At the r2SCAN level, the (010) CuAl3 surface (C2/m, no. 12) (film 4.2 angstroms in thickness) (remark: doubtful) shows a DOS near E_F (about ±0.2 eV) of 0.398 states/eV per atom.
According to MS2, RuIrGaAl (P4mm, no. 99) has a DOS near E_F (about ±0.2 eV) of 0.351 states/eV per atom and a Fermi velocity averaged over the Fermi surface of 6.191 10⁵ m/s.
According to PBEsol, Li2PtGa (F-43m, no. 216) has a DOS near E_F (about ±0.2 eV) of 0.338 states/eV per atom and a Fermi velocity averaged over the Fermi surface of 8.668 10⁵ m/s.
At the rVV10 level, a thin (110)-oriented layer of CaLaCd2 (thickness: approx. 11 Å) shows a DOS near E_F (about ±0.2 eV) of 0.811 states/eV per atom.
According to AM05, SiSn (Cm) has a DOS near E_F (about ±0.2 eV) of 0.061 states/eV per atom.
At the LDA level, Ta2VN3 (P-62m, no. 189) shows a DOS near E_F (about ±0.2 eV) of 0.211 states/eV per atom.
At the WC level, the (001) TiN surface (film 6.4 angstroms in thickness) shows a DOS near E_F (about ±0.2 eV) of 0.399 states/eV per atom.
At the PBEsol level, the (110) ordered PtGe0.5Si0.5 surface (P4mm, no. 99) (film 9.8 angstroms in thickness) (remark: doubtful) shows a DOS near E_F (about ±0.2 eV) of 0.165 states/eV per atom.
At the PBE level, the (11-20) surface of TiNbAlC (P63mc) (4.6 Å film) shows a DOS near E_F (about ±0.2 eV) of 0.710 states/eV per atom.
At the PBE level, Ni shows a DOS near E_F (about ±0.2 eV) of 1.598 states/eV per atom, a Fermi velocity averaged over the Fermi surface of 2.941 10⁵ m/s, a spin polarisation near the Fermi level of -78.95 % and a maximum site-projected spin moment of 0.669 Bohr magnetons. When it is measured, the ordered moment is 0.6 μB (for Ni, reduced to saturation at 0 K).
According to PBEsol, the (100) TaZrN surface (P4/nmm, no. 129) (film 4.6 angstroms in thickness) has a DOS near E_F (about ±0.2 eV) of 0.874 states/eV per atom.
According to LDA, the (110) TiFe surface (Pm-3m, no. 221) (film 12.4 angstroms in thickness) has a DOS near E_F (about ±0.2 eV) of 0.724 states/eV per atom.